Simulation summary

DFT (PBEsol) run on IrPtGe2 (Pmc21), -2.4% biaxial strain in the (010) plane finished: theoretical band gap = 0.00 eV
DFT (PBEsol) run on Ga5Al2SbAs6 (R3m), at 4 GPa (remark: doubtful: the gap is so narrow that the bands may be crossed or inverted) finished: theoretical smallest direct gap = 0.019 eV
DFT (r2SCAN) run on monoclinic Li3AgMn2O6 (C2/m) finished: net moment = 0.00 μB per atom
PET-MAD-S 1.6+D3(BJ) (machine-learned potential) run on rhombohedral Ti2Pt2GeSi (R3m), (11-20)-plane biaxial strain: -1% finished: energy relative to the unstrained cell = 3.366 meV/atom, mean in-plane stress, positive in tension = -3.142 GPa
DFT (r2SCAN) run on AlBN2 (P-6m2), at 6 GPa finished: mean electron mass = 0.57 electron masses
rVV10 run on orthorhombic palladium ditelluride (Pbca) (remark: doubtful) finished: lattice constant c = 6.769 Å
rVV10 run on tetragonal PtCdSb3 (I4mm) finished: lattice constant a = 3.894 Å, lattice constant c = 17.16 Å, density = 8.585 g/cm³, mean distance to the nearest neighbour = 2.859 Å
DFT (LDA) run on tetragonal CuSnS2 (P4mm) (remark: without LO-TO splitting) finished: top optical phonon = 325 cm⁻¹
DFT (LDA) run on tetragonal Pb2TiSnO6 (P4/mmm) finished: volume = 12.5 Å³ per atom
MACE-MPA-0 (machine-learned potential) run on cubic RbVF3 (Pm-3m) finished: bulk modulus = 66 GPa
DFT (PBEsol) run on rhombohedral carborundum (R-3m) finished: theoretical smallest direct gap = 1.730 eV [lab value: SiC (3C, F-43m): smallest direct gap 6.0 eV (298 K)]
SevenNet-l3i5 (machine-learned potential) run on orthorhombic disilicon dinitride oxide (Imm2) finished: energy of formation = -1.64 eV per atom [lab value: Si2N2O (Cmc21): formation enthalpy -888 kJ/mol (powder, 298.15 K, Knudsen-cell mass spectrometry)]
GFN1-xTB (tight binding) run on trigonal Ga2PAs (P3m1), P3m1 ordering, 17% unlike pairs finished: volume = 23.2 Å³ per atom
rVV10 run on hexagonal WMoP2Br2 (P-6m2), pressurized to 1.5 GPa finished: theoretical band gap = 0.00 eV
LAK run on CsCl-type caesium bromide (Pm-3m) finished: volume = 40.5 Å³ per atom
DFT (r2SCAN) run on hexagonal TiNb5N6 (P-6m2) finished: density of states within about 0.4 eV of the Fermi level = 0.263 states/eV per atom